First-principles data

Compound & Space group & Case & Functional & Remark & Result & measured \\
\hline
Lu2Si2Se7 & C2/m, no. 12 & - & DFT (r2SCAN) & without LO-TO splitting & highest zone-center phonon frequency 428 cm⁻¹ & - \\
β-Nb2C & P-31m & - & DFT (r2SCAN) & - & volume 14.0 Å³ per atom & - \\
antimony sesquioxide & P31c, no. 159 & - & PET-OMat-S+D3(BJ) (machine-learned potential) & - & volume 14.7 Å³ per atom & Sb2O3 (Fd-3m): volume 17.10 Å³/atom (diffraction) \\
Heusler MnIr2Al & Fm-3m, no. 225 & - & HISS & without LO-TO splitting & highest zone-center phonon frequency 318 cm⁻¹ & - \\
ordered Mg0.5Cd0.5S & P4/mmm, no. 123 & - & HSEsol & - & calculated smallest direct gap 2.476 eV & - \\
Ba2CoAgC & P4/mmm, no. 123 & P = 3 GPa & HSE12s+SOC & - & calculated band gap 0.00 eV & - \\
ordered Cd0.5Hg0.5S0.25Se0.75 & P3m1, no. 156 & - & PET-OMAD-S (machine-learned potential) & - & elastic constant C44 12.31 GPa; Poisson's ratio (Hill average) 0.377; longitudinal speed of sound in a polycrystal 3.246 km/s; transverse speed of sound in a polycrystal 1.445 km/s; elastic Debye temperature 160.6 K & - \\
Sr2Au3Ga & Pmm2, no. 25 & - & DFT (LDA) & - & formation energy -0.72 eV per atom & - \\
SrAl2C2 & P-3m1 & +2.4% biaxial strain in the (0001) plane, other dimensions held & DFT (r2SCAN) & - & mean distance to the nearest neighbour 2.276 Å; shortest distance from Al to its first shell of neighbours 2.125 Å; longest distance from Al to its first shell of neighbours 2.134 Å & - \\
ZrPtSi & F-43m, no. 216 & - & DFT (PBEsol) & - & lowest optical phonon at the zone centre (negative if imaginary) 213.0 cm⁻¹ & - \\
Rb2NaInCl4 & P2/m, no. 10 & in the Rb2NaInBr4 lattice & DFT (r2SCAN) & - & calculated band gap 3.57 eV & - \\
double perovskite Ba2YSbO6 & Fm-3m, no. 225 & - & LDA (VWN) & - & calculated smallest direct gap 3.853 eV & - \\
IrPdCuAl & F-43m, no. 216 & - & DFT (PBEsol) & - & resistivity at 300 K 6.0 μΩ cm & - \\
BeHgS2 & I-42d, no. 122 & - & DFT (PBEsol) & - & hole mass (harmonic mean over directions) 0.472 m_e; shear modulus (Hill average) 34.08 GPa; Young's modulus (Hill average) 89.16 GPa; energy relative to the P-4m2 structure -51.29 meV/atom; Poisson's ratio (Hill average) 0.308 & - \\
NiCu2 & C2/m, no. 12 & in the PtCu2 lattice & DFT (r2SCAN) & without LO-TO splitting & highest zone-center phonon frequency 192 cm⁻¹ & - \\
CdSnSiO5 & C2/c, no. 15 & - & DFT (r2SCAN) & - & calculated band gap 3.08 eV & - \\
SrCo2GeP & I4mm, no. 107 & - & BLYP & - & density of states within about 0.2 eV of the Fermi level 0.542 states/eV per atom & - \\
Pd6AgAu3Sn2 & Cm, no. 8 & - & AM05 & doubtful: it includes the strain energy of another functional's geometry & energy of mixing from Pd3Ag2Sn and Pd3Au2Sn in the Cmmm structure -3.625 meV/atom & - \\
antiperovskite Li3OI & - & - & DFT (PBEsol) & - & static dielectric constant 11.9 & - \\
Ru3Cu2Ag & P3m1, no. 156 & in the Ru3Ir2Ag lattice & WC & - & net magnetic moment 0.09 μB per atom & - \\
Ti2TaRh3 & P4/mmm, no. 123 & - & DFT (r2SCAN) & - & volume 15.0 Å³ per atom & - \\
AgAl2O3Br & Cm & - & hybrid DFT (HSE06) & without LO-TO splitting & highest zone-center phonon frequency 895 cm⁻¹ & - \\
ordered In0.2Al0.8Sb0.8As0.2 & Cm, no. 8 & - & TPSSh & - & calculated smallest direct gap 1.565 eV & - \\
BiGaO3 & Cm, no. 8 & -1% equibiaxial strain in (001) & AM05 & - & volume 12.9 Å³ per atom & - \\